First-principles data

AuPdLi (space group Imma), 1/1 superlattice
functional: PET-MAD-S 1.6 (machine-learned potential)
B<sub>0</sub>: 93 GPa

Y<sub>2</sub>H<sub>2</sub>ClI<sub>3</sub> (space group P3m1)
functional: MACE-MPA-0+D3(BJ) (machine-learned potential)
B<sub>0</sub>: 28 GPa

ScInNb2O8 (space group P21), 2 + 2 superlattice
functional: r2SCAN
cell volume per atom: 11.9 Å³/atom

PtTeS (space group P3m1)
functional: OFR2
N(E) within ~0.4 eV of E<sub>F</sub>: 0.293 states/eV per atom

TiZrSi<sub>2</sub>O<sub>8</sub> (space group Pmma), 2/2 superlattice
functional: r2SCAN
electron effective mass: 3.10 m0

Mn<sub>6</sub>O (space group P-31m)
functional: MACE-MPA-0 (machine-learned potential)
cell volume per atom: 17.3 Å³/atom

In2O3 (space group P-3m1)
functional: PBEsol
crystal density: 7.461 g/cm^3
mean NN distance: 2.160 Å
lattice constant a: 3.427 Å
lattice parameter c: 6.075 Å
In–neighbour distance averaged over the 7 closest atoms: 2.305 Å
expt.: In2O3 (cubic, Ia-3): density = 7.117 g/cm³

Ir<sub>3</sub>Ru<sub>3</sub>V<sub>2</sub> (space group R-3m), 2/2 superlattice
functional: PBEsol+DMFT
largest lasting magnetic moment of any d shell in the paramagnetic regime: 0.148 μB
maximum instantaneous local moment of a d shell: 1.829 μB
mass enhancement factor: 1.154

Ga<sub>2</sub>CoMgSr (space group P4/mmm)
functional: SOGGA
formation energy: -0.26 eV/atom

Zn<sub>2</sub>Au<sub>2</sub>CaSr (space group Pmc2<sub>1</sub>), 1/1 superlattice
functional: MGGAC
N(E) within ~0.4 eV of E<sub>F</sub>: 0.538 states/eV per atom

A15 V3Pt (space group Pm-3n)
functional: HSE06
calculated bandgap energy: 0.00 eV
expt.: band gap = 0 eV (a metal, no gap)

HgSnSe<sub>2</sub>, freestanding sheet, 180°-twisted bilayer, Se-on-Sn stacking
functional: EV93
remark: doubtful
electron affinity (EA): 3.63 eV

GaAlCo<sub>2</sub>Rh<sub>2</sub>Mn<sub>2</sub> (space group P-4m2), 2/2 superlattice
functional: PBEsol+DMFT
largest lasting magnetic moment of any d shell in the paramagnetic regime: 3.588 μB
maximum instantaneous local moment of a d shell: 3.749 μB

Gd2SbO2 (space group I4/mmm)
functional: PBEsol
formation energy: -2.75 eV/atom

Al<sub>2</sub>IrCoBe<sub>8</sub> (space group P-4m2), 2/2 superlattice
functional: HSE06
calculated bandgap energy: 0.67 eV

BiMg<sub>2</sub>Sr<sub>2</sub>Sb (space group P4/nmm), 2/2 superlattice
functional: r2SCAN
formation energy: -0.80 eV/atom

Y2GaSn2 (space group Immm)
functional: BLYP
N(E) within ~0.4 eV of E<sub>F</sub>: 0.555 states/eV per atom

Sc2SeSF2 (space group Pmm2), 3 + 3 superlattice
functional: HSE06
calculated bandgap energy: 1.30 eV

NiCoTa<sub>4</sub> (space group Cmme), 1/1 superlattice
functional: r2SCAN
cell volume per atom: 15.4 Å³/atom

SnAgPd<sub>2</sub> (space group Fm-3m)
functional: r2SCAN
cell volume per atom: 16.8 Å³/atom

Al<sub>2</sub>CuLiSe<sub>2</sub>S<sub>2</sub> (space group C2), 1/1 superlattice
functional: r2SCAN
electron effective mass: 0.33 m0

Al6BiSbTe4 (space group P4/mmm), 1 + 1 superlattice
functional: PBEsol
N(E) within ~0.4 eV of E<sub>F</sub>: 0.347 states/eV per atom

MgNbFe2 (space group Fm-3m)
functional: PBEsol
N(E) within ~0.4 eV of E<sub>F</sub>: 1.033 states/eV per atom
spin polarization around the Fermi energy: -39.17 %
largest local magnetic moment (spin contribution): 0.446 μB
highest Gamma-point phonon wavenumber of the calculated cell: 360.9 cm⁻¹

Ce<sub>3</sub>CaS<sub>4</sub> (space group Cmmm)
functional: PBEsol
formation energy: -2.07 eV/atom

B2 VRu (space group Pm-3m)
functional: PBEsol
calculated bandgap energy: 0.00 eV
expt.: band gap = 0 eV (CsCl type, a metal, no gap)

MgSrPH (space group P-6m2)
functional: LDA
remark: doubtful: the cell's symmetry or starting geometry may have kept it from a lower structure
electron effective mass: 0.32 m0

Sn<sub>2</sub>Ni<sub>2</sub>CaSrGe<sub>4</sub> (space group Amm2), 1/1 superlattice
functional: r2SCAN
Ca–neighbour distance averaged over the 17 closest atoms: 3.409 Å

Ir<sub>7</sub>Ni<sub>4</sub>Co (space group Cmmm)
functional: r2SCAN
cell volume per atom: 12.7 Å³/atom

Al<sub>2</sub>Si<sub>2</sub>SbP (space group Pm), 1/1 superlattice
functional: PBEsol
calculated bandgap energy: 0.36 eV

PbAt2, sheet, two layers, parallel, At over Pb
functional: r2SCAN+rVV10+SOC
bilayer binding energy: 0.215 J/m²

Pd<sub>2</sub>MnSi (space group Cmcm)
functional: PBEsol
N(E) within ~0.4 eV of E<sub>F</sub>: 0.425 states/eV per atom
spin polarization around the Fermi energy: -23.90 %
largest local magnetic moment (spin contribution): 3.725 μB

Bi<sub>2</sub>Ga<sub>2</sub>SeS (space group P2/m), 2/2 superlattice
functional: rev-vdW-DF2
cell volume per atom: 27.8 Å³/atom